Comparing methods with experiment: bulk modulus

pyrite-type SnN2
- calculated, PET-OMAD-S (machine-learned potential): 194.9 GPa
- calculated, DFT-r2SCAN: 211 GPa
- calculated, DFT-PBEsol: 195.2 GPa
- experiment: 219 GPa

CrVO4-type TiPO4 (Cmcm)
- calculated, r²SCAN+U: 106 GPa
- calculated, r²SCAN+rVV10: 109 GPa
- calculated, DFT-r2SCAN: 105 GPa
- experiment: 72 GPa (single crystal, room-temperature X-ray diffraction under pressure)

rock-salt InN (Fm-3m)
- calculated, DFT-PBE: 159.3 GPa
- calculated, DFT-PBEsol: 179.2 GPa
- calculated, DFT (LDA): 189.3 GPa
- experiment: 170 GPa (rocksalt)
- experiment: 163 GPa (rock-salt, high-pressure phase, zero-pressure value, energy-dispersive XRD)

alpha-quartz SiO2 (P3121)
- calculated, DFT-PBEsol: 29.67 GPa
- calculated, PBE+D3(BJ): 44.08 GPa
- calculated, DFT-PBE: 31.1 GPa
- experiment: 37 GPa (quartz, 298 K)
- experiment: 36.5 GPa (quartz)